Calculated properties

Compound  Space group  Case  Theory  Remark  Mean atomic volume [Å^3/atom]  experiment
Sr4SbTe2Cl  I4/mmm  -1.2% biaxial strain in the (100) plane  TM  -  34.6  -
Ca₂SiO₄  Fddd  -  r²SCAN  -  13.1  Ca2SiO4 (P21/c): volume 14.02 Å³/atom (298 K, diffraction)
TaPd2  Cmcm  +1.6% biaxial strain in the (001) plane  LDA  -  15.3  unstrained TaPd2 (Immm): volume 15.36 Å³/atom (diffraction)
CsNaPbF₆  P312  -  SevenNet-l3i5 (machine-learned potential)  -  22.5  -
ordered Sc₀.₅Al₀.₅N  P3m1  -  PBEsol  -  12.3  -
HgI  I4/mmm  -  PET-OMAD-S+D3(BJ) (machine-learned potential)  doubtful: it relaxed to a cell whose proportions differ from the given one's by over 8%  31.3  volume 34.92 Å³/atom (150 K, diffraction)
ZrV₃C₄  Pmm2  -  PBEsol  -  12.2  -
TiSi  P6₃/mmc  -  r²SCAN  -  14.8  -